Calculated properties

Formula; Space group; Case; Functional; Remark; Result; observed
berlinite-type GaO4P; -; -; PBE; -; "lattice constant a 5.010 Å; lattice constant c 11.26 Å; density 3.353 g/cm³; mean distance to the nearest neighbour 1.596 Å; mean distance from Ga to its 4 nearest neighbours 1.844 Å"; a = 4.92 Å (powder, X-ray diffraction), density 3.57 g/cm³ (α-quartz homeotype, single crystal, 298 K)
O2Ti-II; Pbcn; neutral interstitial Li atom (Li_i), 24-atom cell, O-rich; r²SCAN; -; defect formation energy -1.01 eV; -
FePt2Ni; P4/mmm; Pd substituting for Ni, 1 in 8; r²SCAN; not the ground state; "density of states within about 0.4 eV of the Fermi level 0.595 states/eV per atom; spin polarisation near the Fermi level -49.18 %; net spin moment of the cell 39.81 μB; largest spin moment on one atom 3.427 μB"; -
TaNO; C2/m; (100) surface, 6.2 Å film; RPBE; -; calculated smallest direct gap 2.355 eV; bulk TaNO (C2/m): smallest direct gap 2.59 eV (powder, optical)
CdMgO3Zn; Imm2; -; PBEsol; -; "shear modulus (Hill average) 29.99 GPa; Young's modulus (Hill average) 83.18 GPa; Poisson's ratio (Hill average) 0.387; longitudinal speed of sound in a polycrystal 5.554 km/s; transverse speed of sound in a polycrystal 2.387 km/s"; -
orthorhombic GeS; Pnma; sheet, 3 layers; rVV10; doubtful; hole mass (harmonic mean over directions) 2.114 m_e; -
Al4GaInN6; P3m1; C atom occupying a N lattice site (C_N) (site 4 of 6), 1 in 18; PBEsol; -; "calculated widest gap near the Fermi level 1.395 eV; calculated gap between filled and empty levels 0.000 eV"; -
tetragonal BCr (110); I41/amd; 4.1 Å film; r²SCAN+rVV10; doubtful; calculated band gap 0.00 eV; bulk BCr (orthorhombic, Bf type, Cmcm): band gap 0 eV (metallic, no gap)